Task: estimate the r2SCAN result for TaMo₃ [No. 123].
Answer: mean atomic volume 16.2 Å³ per atom

Task: estimate the PET-OMAD-S (machine-learned potential) result for PdAgAuSe [No. 38] (1:1 superlattice).
Answer: E_f -0.04 eV per atom

Q: What does HISS+SOC give for YPt2B2C [I4/mmm]?
A: The electronic density of states near the Fermi level (within about 0.4 eV) is 0.239 states/eV per atom.

Task: estimate the r2SCAN result for ordered Hg₀.₇₅Zn₀.₂₅Se₀.₂₅S₀.₂₅Te₀.₅ [No. 156] (1:1 superlattice).
Answer: reflectivity at 589 nm 29.20 %, 589 nm refractive index 3.224, optical extinction coefficient at a wavelength of 589 nm 0.611, 193 nm refractive index 1.811 and optical extinction coefficient at a wavelength of 193 nm 2.021

Task: estimate the PBEsol result for Cd₂Ti₄SiC [No. 10] (1:1 superlattice).
Answer: mean atomic volume 16.5 Å³ per atom

Task: estimate the r2SCAN result for Ru₃Ir [No. 194].
Answer: a 5.434 Å, c-axis length 4.294 Å, ρ 14.98 g/cm³, average nearest-neighbor distance 2.656 Å and average distance from Ru to its 12 nearest neighbors 2.687 Å

Task: estimate the vdW-DF-C09 result for Pd₂Al [No. 140] (remark: doubtful: it includes the strain energy of another functional's geometry).
Answer: E_f -0.63 eV per atom

Q: What does PET-MAD-S 1.6 (machine-learned potential) give for Ba2Ag2In [Immm]?
A: The bulk elastic modulus is 31 GPa.

Q: What does PBEsol give for HfZr₃Ti₃In [No. 156] (2:2 superlattice)?
A: The electronic density of states near the Fermi level (within about 0.4 eV) is 1.141 states/eV per atom.

Task: estimate the PBEsol result for Mg4La6GaSn [Cmmm] (1 + 1 superlattice).
Answer: average distance from Ga to its 12 nearest neighbors 3.479 Å

Task: estimate the rev-vdW-DF2 result for La₂Rh₂B₂CN [No. 99] (1:1 superlattice).
Answer: E_f -0.87 eV per atom

Q: What does r2SCAN+SOC give for TaTiSi [No. 125] (2:2 superlattice)?
A: The E_f is -0.69 eV per atom.

Task: estimate the r2SCAN result for HfAuIn [No. 216].
Answer: Poisson's ratio νH in the Hill approximation 0.295, longitudinal acoustic velocity (polycrystalline average) 4.100 km/s, polycrystalline shear wave velocity 2.209 km/s and Debye temperature (elastic) 261.8 K

Q: What does r2SCAN give for ordered Cr₂As₀.₅P₀.₅ [No. 123] (1:1 superlattice) (remark: not the ground state)?
A: The electronic density of states near the Fermi level (within about 0.4 eV) is 0.620 states/eV per atom, the DOS spin polarization near EF is -43.80 % and the largest local magnetic moment (spin contribution) is 3.116 μB.

Q: What does PET-OMat-S (machine-learned potential) give for TaNi₃AlGa [No. 47] (2:2 superlattice)?
A: The E_f is -0.41 eV per atom.

Q: What does LDA give for TiNi2SiGe [I4mm] (1 + 1 superlattice) (remark: doubtful: it includes the strain energy of another functional's geometry)?
A: The E_f is -0.57 eV per atom.

Task: estimate the SCAN result for magnesium metastannate (MgSnO₃) [No. 63] (remark: doubtful: it includes the strain energy of another functional's geometry).
Answer: E_f -2.24 eV per atom

In the lab, SnAu (P63/mmc) shows a volume of 22.35 Å³/atom (diffraction).
Q: What does PBEsol give for SnAu [No. 191] (4:4 superlattice)?
A: The mean atomic volume is 22.3 Å³ per atom.

Q: What does HSE06+D3(BJ) give for ordered Ta₀.₅Nb₀.₅S₂ [No. 164] (1:1 superlattice)?
A: The mean atomic volume is 17.8 Å³ per atom.

Q: What does HSE06 give for Co4Ag [R-3m]?
A: The calculated band gap is 0.00 eV.

Task: estimate the PET-MAD-S 1.6 (machine-learned potential) result for SrHgBi [P63mc] (remark: doubtful: it relaxed to a cell whose proportions differ from the given one's by over 8%).
Answer: elastic constant C11 44.47 GPa, elastic constant C12 57.18 GPa, elastic constant C13 16.85 GPa, elastic constant C33 37.55 GPa, elastic constant C44 13.13 GPa and maximum zone-centre vibrational frequency of the computational cell 107.9 1/cm

In experiments on PbSe (Fm-3m), the shear modulus is 26.2 GPa (isotropic average of measured elastic constants), the Young's modulus is 66.9 GPa (clausthalite), the C11 is 124 GPa (300 K), the C12 is 19.3 GPa (rock salt, 298 K), the C44 is 15.9 GPa (rock salt, 298 K) and the Poisson's ratio is 0.28.
Task: estimate the PBEsol result for rocksalt lead(II) selenide [No. 225].
Answer: GH 30.30 GPa, Young's modulus (Voigt–Reuss–Hill average) 76.54 GPa, elastic constant C11 138.3 GPa, elastic constant C12 11.52 GPa, elastic constant C44 17.56 GPa and Poisson's ratio νH in the Hill approximation 0.263

Task: estimate the PBEsol result for SrMgCu2 [P4/mmm].
Answer: electronic density of states near the Fermi level (within about 0.4 eV) 0.449 states/eV per atom

Task: estimate the PBEsol result for Fe2Co2Al3Si [P4/mmm] (4 + 4 superlattice).
Answer: electronic density of states near the Fermi level (within about 0.4 eV) 0.745 states/eV per atom, DOS spin polarization near EF -21.20 %, largest local magnetic moment (spin contribution) 0.465 μB, magnetocrystalline anisotropy K per atom (K > 0 for an easy axis) -0.005 meV/atom, MAE density (easy axis if positive) -0.074 MJ/m³ and orbital magnetic moment μL of the most magnetic species 0.020 μB